Computed values

| Compound | Space group | Case | Theory | Result | measured |
|---|---|---|---|---|---|
| monoclinic CoMnV2O7 | C2, no. 5 | +3% uniaxial strain along [010] | PBEsol | lattice constant a 6.180 Å; lattice constant b 8.708 Å; lattice constant c 4.959 Å; density 4.175 g/cm³; mean distance to the nearest neighbour 1.784 Å; shortest distance from O to its first shell of neighbours 1.696 Å | - |
| tetragonal HfZr3O8 | P-4m2, no. 115 | -1.5% biaxial strain in the (001) plane | PBE | lattice constant a 3.560 Å; lattice constant c 10.61 Å; density 7.166 g/cm³; mean distance to the nearest neighbour 2.061 Å; shortest distance from Hf to its first shell of neighbours 2.053 Å; longest distance from Hf to its first shell of neighbours 2.053 Å | - |
| thortveitite-type YPS | - | +1% uniaxial strain along [010] | PBE | lattice constant a 6.906 Å; lattice constant b 9.155 Å; lattice constant c 4.761 Å; density 3.906 g/cm³; mean distance to the nearest neighbour 1.757 Å; shortest distance from Y to its first shell of neighbours 2.264 Å | Y2Si2O7 (C2/m): a = 6.873, b = 8.97, c = 4.718 Å (298 K, on the paper's own axes); unstrained Y2Si2O7 (keiviite, monoclinic, thortveitite group, C2/m): density = 4.05 g/cm³ |
| monoclinic La3AgAu2O6 | C2/m, no. 12 | - | PBEsol | lattice constant a 6.629 Å; lattice constant b 11.48 Å; lattice constant c 6.360 Å; density 7.426 g/cm³; mean distance to the nearest neighbour 2.100 Å; β of the conventional cell 110.4 ° | - |
| HfZrTiSe6 | R3 | - | PBE+D3(BJ) | lattice constant a 6.324 Å; lattice constant c 17.95 Å; density 6.341 g/cm³; mean distance to the nearest neighbour 2.597 Å | - |
| tetragonal MgZnO2 | P-4m2, no. 115 | +0.5% biaxial strain in the (001) plane | PBE | lattice constant a 3.299 Å; lattice constant c 4.514 Å; density 4.112 g/cm³; mean distance to the nearest neighbour 1.994 Å; shortest distance from O to its first shell of neighbours 1.989 Å; longest distance from O to its first shell of neighbours 2.009 Å | - |
| tetragonal HfZr2GeO8 | P-4m2, no. 115 | at 16 GPa | PBE | lattice constant a 3.478 Å; lattice constant c 10.30 Å; density 7.482 g/cm³; mean distance to the nearest neighbour 2.000 Å; mean distance from the Ge site to its 4 nearest neighbours 1.953 Å | - |
| cubic NdRh3C | Pm-3m, no. 221 | - | PBEsol | lattice constant a 4.171 Å; density 10.64 g/cm³; mean distance to the nearest neighbour 2.258 Å; shortest distance from Nd to its first shell of neighbours 2.949 Å; longest distance from Nd to its first shell of neighbours 2.949 Å | - |
| orthorhombic ZrTiSi2 | Pmm2, no. 25 | at 5 GPa | PBE | lattice constant a 3.750 Å; lattice constant b 3.854 Å; lattice constant c 4.355 Å; density 5.152 g/cm³; mean distance to the nearest neighbour 2.689 Å; shortest distance from Ti to its first shell of neighbours 2.689 Å | - |
| MoSTe | - | sheet | PBEsol | lattice constant a 3.317 Å; mean distance to the nearest neighbour 2.508 Å; height between the outermost atoms 3.370 Å | - |
| alpha-MoSi2 | I4/mmm | -1% biaxial strain in the (110) plane | PBE | lattice constant a 3.205 Å; lattice constant c 7.792 Å; density 6.313 g/cm³; mean distance to the nearest neighbour 2.581 Å; shortest distance from Si to its first shell of neighbours 2.575 Å; longest distance from Si to its first shell of neighbours 2.636 Å | unstrained MoSi2 (C11_b, I4/mmm): density = 6.31 g/cm³; unstrained MoSi2 (MoSi2 type, I4/mmm): a = 3.203, c = 7.855 Å |
| monoclinic Mo4S3Se4Te | Pm, no. 6 | -1% uniaxial strain along [010] | PBE+D3(BJ) | lattice constant a 5.639 Å; lattice constant b 3.222 Å; lattice constant c 12.64 Å; density 6.675 g/cm³; mean distance to the nearest neighbour 2.467 Å; shortest distance from Se to its first shell of neighbours 2.520 Å | - |